{"compound": "Mg2Zn2S3Se", "space_group": "Pm", "method": "PET-MAD-S 1.6 (machine-learned potential)", "cell volume per atom [Å^3/atom]": 22.0}
{"compound": "Cd8S7Se", "space_group": "P3m1", "method": "Stillinger-Weber (force field)", "cell volume per atom [Å^3/atom]": 25.2}
{"compound": "monoclinic NbW4Mo", "space_group": "C2/m", "system": "uniaxially strained by +3% along [010]", "method": "DFT (r2SCAN)", "cell volume per atom [Å^3/atom]": 16.3}
{"compound": "tetragonal Hf3TiCN3", "space_group": "P4mm", "method": "DFT (r2SCAN)", "cell volume per atom [Å^3/atom]": 11.4}
{"compound": "rhombohedral CuHfAs2", "space_group": "R-3m", "method": "hybrid DFT (HSE06)", "cell volume per atom [Å^3/atom]": 18.9}
{"compound": "cubic Ca2NiSbO6", "space_group": "Fm-3m", "method": "TM", "cell volume per atom [Å^3/atom]": 11.5}
{"compound": "tetragonal CoIn2", "space_group": "P4/mmm", "method": "DFT (PBEsol)", "cell volume per atom [Å^3/atom]": 18.8, "observed": "CoIn2 (Fddd): volume 18.46 Å³/atom (diffraction)"}
{"compound": "tetragonal YPtAu2", "space_group": "I4/mmm", "method": "MACE-MPA-0 (machine-learned potential)", "cell volume per atom [Å^3/atom]": 19.1}
{"compound": "orthorhombic SrN6", "space_group": "Fddd", "system": "at p = 7.5 GPa", "method": "PET-MAD-S 1.6 (machine-learned potential)", "cell volume per atom [Å^3/atom]": 13.0}
{"compound": "tetragonal SrGeN2", "space_group": "I-42d", "method": "TM", "cell volume per atom [Å^3/atom]": 14.2}
{"compound": "hexagonal WGe2 (tungsten digermanide)", "space_group": "P6222", "method": "CHGNet 0.3.0 (machine-learned potential)", "cell volume per atom [Å^3/atom]": 15.5}
{"compound": "trigonal BaSr", "space_group": "P-3m1", "method": "DFT (LDA)", "cell volume per atom [Å^3/atom]": 51.4}